Simulation summary

Q: What does DFT (r2SCAN) give for Fe3Co2 (0001) (#166) (film 4.1 angstroms in thickness)?
A: The magnetization M is 2.45 μ_B/atom.

Q: What does PBE+D3(BJ) give for a sheet of MnBiInTe4 (R3m) (2 layers)?
A: The magnetization M is 0.69 μ_B/atom.

Q: What does RPBE give for Heusler MnNi2Sb (1 1 0) (#225) (film 4.2 angstroms in thickness)?
A: The magnetization M is 1.25 μ_B/atom.

Task: estimate the DFT-PBE result for L10 MnGa (1 1 0) (film 11.5 angstroms in thickness).
Answer: magnetization M 1.40 μ_B/atom

Task: estimate the PBE+D3(BJ) result for MgP2TiS6 (#5) (remark: not the ground state).
Answer: magnetization M 0.17 μ_B/atom

Task: estimate the DFT-PBE result for the (001) surface of FeB (Pnma) (5.9 Å film).
Answer: magnetization M 0.87 μ_B/atom

Q: What does DFT (LDA) give for a 2D form of 1T-VTe2 (2-layer-thick film)?
A: The magnetization M is 0.00 μ_B/atom.

Q: What does DFT-PBEsol give for the (11-20) surface of Cr3Te2Se (P-6m2) (7.6 Å film)?
A: The magnetization M is 1.98 μ_B/atom.

Measurements on EuCd2As2 (P-3m1) find a saturation moment per atom of 1.42 μB (trigonal layered, in a saturating field, 2 K, SQUID magnetisation).
Task: estimate the DFT-PBEsol result for EuCd2As2 (#164).
Answer: magnetization M 1.39 μ_B/atom

Q: What does mBJ give for MnNiTi2O6 (#146) (remark: not the ground state)?
A: The magnetization M is 0.70 μ_B/atom.

Task: estimate the PBE+D3(BJ) result for Ti2Cl3I2Br (Pm).
Answer: magnetization M 0.01 μ_B/atom

Task: estimate the DFT-PBEsol result for EuSrAsI (11-20) (#160) (film 8.9 angstroms in thickness).
Answer: magnetization M 1.75 μ_B/atom